When BaTeWO$_{6}$ (space group P3) is calculated with r2SCAN meta-GGA (remark: without LO-TO splitting), the top zone-centre optical mode is 926 cm⁻¹. In experiments on MgWO4 (P2/c), a = 4.686, b = 5.674, c = 4.927 Å (powder XRD, on the paper's own axes). In experiments on unstrained MgWO4 (P2/c), the density is 6.89 g/cm³. When wolframite-type MgWO$_{4}$ (space group P2/c) (-2% biaxial strain in the (001) plane) is calculated with HSE06 hybrid DFT, the lattice parameter along the a axis is 4.597 Å, the unit-cell parameter b is 5.571 Å, the length of lattice vector c is 4.985 Å, the theoretical density is 7.080 g/cm³, the mean nearest-neighbor separation is 1.860 Å and the shortest bond length from O to its first coordination sphere is 1.776 Å. We ran PET-OMAD-S (machine-learned potential) on Mo$_{3}$Pb (space group Pm$\bar{3}$n) and found that its longitudinal wave speed c$_{L}$ in a polycrystal is 5.293 km s⁻¹, its S-wave velocity of the polycrystalline material is 2.773 km s⁻¹ and its θ$_{D}$ from elastic constants is 360.6 K. When wolframite-type ScNbO$_{4}$ is calculated with r²SCAN+D3(BJ), the volume per atom is 12 Å^3/atom. We ran BEEF-vdW on Se (space group C2/m) and found that its lowest optical-branch frequency at the BZ center (negative for an imaginary mode) is -53.04 cm⁻¹. We ran DFT (PBEsol) on GeP2 (space group Pa-3) and found that its volume per atom is 17 Å^3/atom. When CdMg$_{2}$Zn$_{2}$S$_{2}$Te$_{3}$ (space group Cm) is calculated with r²SCAN+rVV10, the volume per atom is 27 Å^3/atom. When RbCsAg4P2 (space group I-4m2) is calculated with DFT (PBEsol), the elastic modulus C$_{33}$ is 101.3 GPa, the elastic modulus C$_{44}$ is 1.30 GPa, the highest Gamma-point phonon wavenumber of the calculated cell is 420.2 cm⁻¹ and the Poisson's ratio ν$_{H}$ in the Hill approximation is 0.430.